monolithium phosphate (LiH2PO4) [Pna2_1] by r2SCAN+rVV10 -> cell volume per atom 10 Å3/atom [lab value: volume 10.29 Å³/atom (diffraction)]